First-principles data

Compound  Symmetry  System  Method  Formation energy from the elements [eV per atom]  measured
Cd16Se31TeZn16  Imm2, orthorhombic  -  HSEsol  -0.77  -
discandium carbide  R-3m, rhombohedral  spin polarization neglected  r2SCAN  -0.57  -
AlCrO8Pt2  Immm, orthorhombic  -  r²SCAN+U  -1.59  -
NaCl-type yttrium monoselenide  -  spin polarization neglected  r2SCAN  -2.01  -
Ba16IrO48Ti12Zr3  R3m, rhombohedral  -  r2SCAN  -3.34  -
Sn2Zr3  P4/mbm, tetragonal  -  r2SCAN  -0.57  -
HV4Zr2  Cm, monoclinic  spin polarization neglected  r2SCAN  -0.06  -
Au2GeIn  Pmmn, orthorhombic  -  r2SCAN  -0.10  -
Co16FeGe7O32  Cm, monoclinic  -  HSE06  -1.61  -
B3Hf2  R-3m, rhombohedral  -  r²SCAN+rVV10  -0.98  -
nickel tantalate  P42/mnm, tetragonal  -  r²SCAN+U+rVV10  -2.77  -
barium squarate  I4/mcm, tetragonal  -  r²SCAN+rVV10  -1.29  -
C8TaTi7  Fm-3m, cubic  -  r2SCAN  -0.98  -
holmium arsenate  I41/amd, tetragonal  -  r2SCAN  -2.65  -
B4TaTi  P6/mmm, hexagonal  -  r2SCAN  -0.93  -
CaLu2Se4  Pnma, orthorhombic  -  r2SCAN  -2.15  -
Bi3O6Sc  R-3, rhombohedral  -  HSE06  -1.71  -
V4Pd5  I4/mmm  -  r2SCAN  -0.24  -
Ga2Mg3S6  R3, rhombohedral  -  r2SCAN  -1.25  -
ScIrGe  Pnma  -  r²SCAN+rVV10  -1.05  -
BeB2  P6/mmm  -  r2SCAN  0.15  BeB2 (phase not stated): formation enthalpy -15.5 kcal/mol, or -0.224 eV/atom (298 K)
CoO2  I4/m  -  r2SCAN  -1.09  -
HgInAsSe  R3m  -  r²SCAN+rVV10  -0.32  -
KLi16Tl15Zn16S32  P1  -  r2SCAN  -0.96  -
La2Sn2O7  Fd-3m  -  HSE06  -2.64  formation enthalpy -3091 kJ/mol (drop solution calorimetry with the oxides' enthalpies)
Ge3NiSr2  P6/mmm, hexagonal  -  r2SCAN  -0.62  -
BaF2O7Si2Y2  P-1, triclinic  -  r2SCAN  -3.67  -
BaPd5Sn3  Cmcm, orthorhombic  spin polarization neglected  r2SCAN  -0.64  -
LaVGe3  P63/mmc  -  r2SCAN  -0.64  -
CdHg2S4Zn  I-42m, tetragonal  -  r²SCAN+rVV10  -0.53  -
Er2Sn4Zr3  P63/mcm, hexagonal  -  r2SCAN  -0.62  -
TiAs  P63/mmc  -  r2SCAN  -1.06  -